## Au2 Hg1 Sc3 (P4/mmm)
BEEF-vdW results
volume: 20.8 Å^3/atom

## V4ZnAlC2 (P-6m2), +3% uniaxial strain along [1-100]
r2SCAN+D3(BJ) results
volume: 11.8 Å^3/atom

## Rh1 Sr2 Zn1 (P21/m)
PBEsol results
volume: 27.1 Å^3/atom

## C2HCl5 (Pnma)
MACE-MPA-0+D3(BJ) (machine-learned potential) results
volume: 21.7 Å^3/atom

## Ti6TeS (Amm2), Amm2 order with 67% unlike pairs
r2SCAN+rVV10 results
volume: 16.6 Å^3/atom

## Au6 In2 Sb1 Sn1 (P-6m2)
PBEsol results
volume: 21.4 Å^3/atom

## Bi7 Ga5 In2 (R3m)
PBEsol results
volume: 33.5 Å^3/atom

## Se2 Ti1 (R3m)
r2SCAN+D3(BJ) results
volume: 22.0 Å^3/atom
observed: Se2 Ti1 (P-3m1): volume = 21.80 Å³/atom (diffraction)

## SC16 GaAs (Pa-3), ε_biax = +2.4% in the (001) plane
r2SCAN+D3(BJ)-ATM results
volume: 21.5 Å^3/atom
observed: unstrained GaAs (F-43m): volume = 22.59 Å³/atom (diffraction)

## Co5 Ru4 (I4/mmm)
PET-OMat-S (machine-learned potential) results
volume: 12.0 Å^3/atom

## Co4 Ga3 Mo1 (P4/mmm)
WC results
volume: 11.9 Å^3/atom

## NbS (P-6m2), +1.5% biaxial strain in the (0001) plane
LDA results
volume: 15.1 Å^3/atom
observed: unstrained NbS (P-6m2): volume = 15.55 Å³/atom (diffraction)

## Al1 Ga1 In4 P6 (Cm)
PBEsol results
volume: 23.6 Å^3/atom

## As1 Au1 Zn1 (P63mc)
PBEsol results
volume: 20.1 Å^3/atom

## Na2PdS2 (Cmc21)
vdW-DF-C09 results
volume: 19.6 Å^3/atom

## Pt2Pd8MgInGe2 (I4/mmm)
PBEsol results
volume: 15.7 Å^3/atom

## Cl6 Cs2 Hg1 Pb1 (Fm-3m), -2.4% axial strain in the [111] direction
PBEsol results
volume: 31.9 Å^3/atom

## Bi1 In2 Ir1 O8 (Cmmm), ε_biax = +0.8% in the (001) plane
PBEsol results
volume: 12.9 Å^3/atom

## Pt3 S3 Se7 Ti2 (P3m1)
r2SCAN+D3(BJ) results
volume: 20.9 Å^3/atom

## Cr2AlC MAX phase
r²SCAN results
volume: 10.9 Å^3/atom

## Au1 Br4 Na1 Rb1 (Pmmm)
PBEsol results
volume: 32.2 Å^3/atom

## ordered MnGa0.25Al0.75 (Pmmm), spin-unpolarized
PBEsol results
volume: 12.0 Å^3/atom

## SrO2 (I4/mmm), -1% uniaxial strain along [100]
r²SCAN results
volume: 13.9 Å^3/atom
observed: unstrained SrO2 (I4/mmm): volume = 13.76 Å³/atom (diffraction)

## Cd1 Cu2 S3 Se1 Si1 (P1)
SevenNet-l3i5 (machine-learned potential) results
volume: 20.5 Å^3/atom